Calculated properties

We ran DFT (r2SCAN) on Co6Pt2Si [Cmcm] and found that its largest atomic magnetic moment is 1.98 μ_B, its magnetisation μ0M is 1.23 T and its unsigned degree of spin polarisation at EF is 53 %.
When Ba2Sc8In2Ga2O3 [I4/mmm] is calculated with DFT (r2SCAN), the V/N is 20.8 A^3/atom.
We ran hybrid DFT (HSE06) on Cs2TcO3F3 [P63mc] and found that its calculated bandgap is 4.61 eV.
When Ir2Si3Te3 [R-3] is calculated with r2SCAN+rVV10, the ρ is 8.22 g cm⁻³, the energy above the lowest-energy combination of other phases is 9 meV atom⁻¹ and the crystal binding energy relative to isolated atoms is 5.08 eV per atom.
When Fe4BeAs2 [I4/mcm] is calculated with DFT (r2SCAN), the magnetization M is 1.38 Bohr magnetons per atom.
When Na7O2(PO4) [Pna21] (element: Na, temperature: 600, vacancies: 2) is calculated with PET-MAD corrected by r2SCAN, by classical dynamics, the Na diffusion activation energy Ea (2% of Na sites vacant, MD with a DFT-corrected MLIP) is 0.30 eV.
We ran r2SCAN+U on a Na2Ca6Mn8H3Si15BO45(110) slab [P1] and found that its γ_surf is 0.82 J m⁻².
When KSr4P2I3 [Immm] is calculated with hybrid DFT (HSE06), the calculated minimum vertical gap between the valence and conduction bands is 2.40 eV.
When CuZn2AlSe4 [I-42m] is calculated with r2SCAN+rVV10, the ρ is 5.09 g cm⁻³, the energy above the lowest-energy combination of other phases is -1 meV atom⁻¹ and the crystal binding energy relative to isolated atoms is 3.53 eV per atom.
We ran r2SCAN+rVV10, for its lowest face on CsCaSb [P4/nmm] and found that its E_surf is 0.19 J m⁻² and its ionization potential of the surface is 2.45 eV.
We ran r2SCAN+rVV10 on a caesium nitrate(21-30) slab [P31] and found that its γ_surf is 0.29 J m⁻².
When NaZn6TlGe8As16 [P1] is calculated with DFT (r2SCAN), the G is 34 GPa and the E is 87 GPa.
When Ca2Ti3Ge4 [P21/c] is calculated with DFT (r2SCAN), the magnetization M is 0.23 Bohr magnetons per atom.
We ran DFT (r2SCAN) on a double perovskite barium indium niobate(211) slab and found that its γ_surf is 1.30 J m⁻².
When Cu2ReCl6 [R-3] is calculated with optB88-vdW, the V/N is 21.8 A^3/atom.
We ran DFT (r2SCAN) on ThRh [Cmcm] and found that its bulk elastic modulus is 119 GPa.
When Mg2Rh [I4/mmm] is calculated with r2SCAN+rVV10, the magnetization M is 0.00 Bohr magnetons per atom.
We ran DFT (r2SCAN) on a C40 titanium disilicide(11-20) slab and found that its work function is 3.80 eV. In experiments on TiSi2 (Fddd), the work function is 3.95 eV.
When a Bi2In3S7(100) slab [Cmc21] is calculated with DFT (r2SCAN) (remark: on (100), O next to In, H to S), the activation barrier Ea for H2O(ads) dissociation calculated with the r2SCAN functional is 0.98 eV, the dissociative adsorption barrier of gas-phase H2O (r2SCAN) is 0.29 eV, the adsorption energy ΔE_ads of H2O dissociated into neighboring fragments, calculated with r2SCAN is 0.23 eV and the ETS(H2O dissociation, r²SCAN) is 0.29 eV.
We ran r2SCAN (on a learned potential's structures, which DFT didn't relax again where its forces were small, with any size correction from that potential's own relaxations) on CsRbF2 [Pnma] (ion: F, by: vacancy, directions: 3) and found that its Em (F vacancy, 3D) is 0.42 eV.
We ran hybrid DFT (HSE06) on zinc indium selenide [I-4] and found that its calculated minimum vertical gap between the valence and conduction bands is 1.94 eV and its calculated band-gap energy (incl. SOC) is 1.80 eV. Experimentally, it has a smallest direct gap of 1.82 eV (thiogallate, 300 K, optical) and a band gap of 1.82 eV.
When Rb31RaAcTi7O32 [P1] is calculated with r2SCANh, the magnetization M is 0.00 Bohr magnetons per atom.
When Ag4Zn7Al4SnTe16 [P1] (no spin) is calculated with HSEsol, the ρ is 5.57 g cm⁻³.
When Li23Zr12N23 [P1] is calculated with hybrid DFT (HSE06), the calculated bandgap is 1.44 eV.